Co [Fm-3m]; GGA-PBEsol; D(E) averaged from about 0.2 eV below to about 0.2 eV above EF: 1.118 states/eV per atom; ⟨vF⟩: 3.897 10⁵ m/s; spin polarization ratio near the Fermi energy: -72.98 %; max. atomic spin moment ms: 1.638 Bohr magnetons; vs observed: Co (cubic close-packed (fcc), nanocrystalline, Fm-3m): ordered moment 1.8 μB (film, 21.6 nm, for Co, 300 K, SQUID magnetometry)
HfZr4N5 [C2/m], +1.5% shear strain between [010] and [100]; GGA-PBE; D(E) averaged from about 0.2 eV below to about 0.2 eV above EF: 0.341 states/eV per atom; E(ε) − E(0): 1.648 meV per atom; shear stress component: 2.943 GPa